Calculated properties

InP | HSE06 hybrid DFT | calculated min. direct gap: 1.490 eV [experiment: band gap = 1.35 eV (300 K)]
GaSc2N3 [#164] | HSE06 hybrid DFT | calculated min. direct gap: 3.222 eV
vacancy-ordered double perovskite SnCs2Cl6 [#225] | GLLB-SC | calculated min. direct gap: 5.072 eV [experiment: band gap = 3.9 eV (vacancy-ordered double perovskite)]
3R-ScCuO2 | BLYP | calculated min. direct gap: 2.453 eV [experiment: optical gap = 3.88 eV (3-layer polytype, powder, UV-vis absorption spectra)]